compound  space group  case  method  calculated bandgap energy [eV]  experiment
SrCu2O3  Cmmm  at 3 GPa  PBEsol  0.00  -
monoclinic ScYN2 (scandium yttrium nitride)  No. 5  -  r2SCANh  1.03  -
orthorhombic TiSi (titanium silicide)  No. 65  +1.6% uniaxial deformation along [001], cell otherwise fixed  LDA  0.00  unstrained TiSi (Pnma): band gap 0 eV (metallic, no gap)
BaMnZn2  P4/mmm  spins ferromagnetic  LAK  0.00  -
hexagonal BaSrZr2Se6 (barium strontium zirconium selenide)  No. 187  cell parameters taken from BaSrZr2S6  HSE06  0.00  -
orthorhombic VNbO4 (vanadium niobium oxide)  No. 65  -  PBEsol  0.00  -
cubic double perovskite Cs2AgInBr6  -  at p = 1.5 GPa  PBE0  1.84  Cs2AgInBr6 (Fm-3m) at ambient pressure: optical gap 2.36 eV (powder, diffuse reflectance)
monoclinic In2GaAlN4 (indium gallium aluminum nitride)  No. 6  under uniaxial strain of +2% in the [010] direction  GW (G0W0 from PBE)  1.31  -
rhombohedral Cs2LiLuCl6 (cesium lithium lutetium chloride)  No. 166  under uniaxial strain of +1.2% in the [11-20] direction  PBE  5.18  -
InSbSeTe2  -  free-standing 2D crystal  LDA  0.50  -
sinoite (Si2N2O)  -  at p = 15 GPa  PBE  5.60  -
hexagonal Li6NAs  No. 187  -  RPBE  0.55  -